DFT (PBE) predicts that Lu2ScAlO6 (P4/mmm) has a formation energy of -2.98 eV per atom.
r²SCAN+rVV10 predicts that Cr2OTeI2 (Pmm2) has a density of states within about 0.2 eV of the Fermi level of 0.457 states/eV per atom, a spin polarisation near the Fermi level of 84.28 % and a largest spin moment on one atom of 3.536 μB.
DFT (LDA) predicts that CdSn3Mg2O6 (P4mm) has a computed smallest direct gap of 0.754 eV.
DFT (LDA) gives Ta3As5 (Pmmm) (external pressure of 8 GPa) a density of states within about 0.2 eV of the Fermi level of 0.521 states/eV per atom.
DFT (PBEsol) gives CoNi2Cu2 (R-3m) ((0001) biaxial strain, ε = -0.5%) a net magnetic moment of 0.52 μB per atom.
DFT (LDA) predicts that Li3SrAlTe4 (P-43m) ((001) biaxial strain, ε = -1%) has a hole mass (harmonic mean over directions) of 0.700 m_e, an energy relative to the unstrained cell of 0.915 meV/atom and a mean in-plane stress, positive in tension of -0.497 GPa.
DFT (PBEsol) predicts that HgZnSSe (R3m) (+1% strain applied along the [0001] axis) has a lattice constant a of 4.059 Å, a lattice constant c of 20.15 Å, a density of 6.530 g/cm³, a mean distance to the nearest neighbour of 2.409 Å, a shortest distance from Se to its first shell of neighbours of 2.473 Å and a longest distance from Se to its first shell of neighbours of 2.637 Å.
PBE+D4 gives wurtzite BN ((0001) biaxial strain, ε = -1.2%) a computed band gap of 5.06 eV. Measurements on unstrained BN (h-BN, P63/mmc) find a band gap of 6.1 eV.
DFT (PBEsol) gives InAl3O6 (C2/m) a density of 4.503 g/cm³, a mean distance to the nearest neighbour of 1.835 Å, a lattice constant b of 3.187 Å and a mean distance from the Al site to its first shell of neighbours of 1.879 Å.
DFT (PBEsol) gives NbW5 (Cmmm) (external pressure of 3 GPa) a volume of 15.8 Å³ per atom.
PET-OMat-S (machine-learned potential) predicts that TaNbP2 (Imm2) has a bulk modulus of 197 GPa.
PET-OMat-S (machine-learned potential) predicts that LiNbO3-type LiTaO3 (ε_biax = +3.6% in the (0001) plane, all other strains zero) has an energy relative to the unstrained cell of 19.62 meV/atom and a mean in-plane stress, positive in tension of 7.137 GPa.
DFT (PBE) gives Ni3Bi4 (C2/m) (ε_biax = +3% in the (001) plane, all other strains zero) a density of states within about 0.2 eV of the Fermi level of 0.536 states/eV per atom, an energy relative to the unstrained cell of 18.50 meV/atom and a mean in-plane stress, positive in tension of 4.295 GPa.
DFT (PBE) predicts that Dy2Co3NiGe4 (P-4m2) (remark: 4f levels left out) has a computed gap between filled and empty bands at the mesh's k-points, which can be wider than the band gap (0 if under 0.1 eV) of 0.00 eV.
r²SCAN+rVV10 predicts that PtS2 (P-3m1) (ε_biax = +2% in the (0001) plane, all other strains zero) (remark: doubtful: it relaxed to a cell whose proportions differ from the given one's by over 8%) has an energy relative to the unstrained cell of 12.15 meV/atom and a mean in-plane stress, positive in tension of 5.126 GPa.
DFT (PBE) predicts that WMo (Cmme) (ε_biax = +2% in the (010) plane, all other strains zero) has a lowest optical phonon at the zone centre (negative if imaginary) of 91.31 cm⁻¹.
DFT (r2SCAN) predicts that A15 Cr3Pt (P42/mmc before relaxation) has a formation energy of 0.22 eV per atom.
PET-OMAD-S+D3(BJ) (machine-learned potential) gives PbZrN2 (P3m1) (external pressure of 1.5 GPa) a volume of 18.0 Å³ per atom.
DFT (r2SCAN) predicts that orthorhombic LuNiO3 has a largest spin moment on one atom of 0.960 μB. Experiment gives LuNiO3 (Pnma) an ordered moment of 1.4 μB (for Ni, the larger of two Ni sites' moments, at 2 K, by neutron diffraction, on a powder).
DFT (r2SCAN) gives antiperovskite ErRh3C a lowest optical phonon at the zone centre (negative if imaginary) of 107.7 cm⁻¹.
SCAN gives a 2D slab of Hf2SSe3 an ionization potential of 6.03 eV.
DFT (PBEsol) predicts that double perovskite Sr2MgMoO6 (I4/m) has a formation energy of -2.77 eV per atom.
vdW-DF-cx predicts that ZrHg3 (Pm-3m) (on the lattice of ZrIr3) has a density of states within about 0.2 eV of the Fermi level of 0.655 states/eV per atom and a mean Fermi velocity of 4.101 10⁵ m/s.
GFN1-xTB (tight binding) predicts that WMoS2Se2 (P3m1) ((0001) biaxial strain, ε = +3%) has an energy relative to the unstrained cell of 18.80 meV/atom and a mean in-plane stress, positive in tension of 5.232 GPa.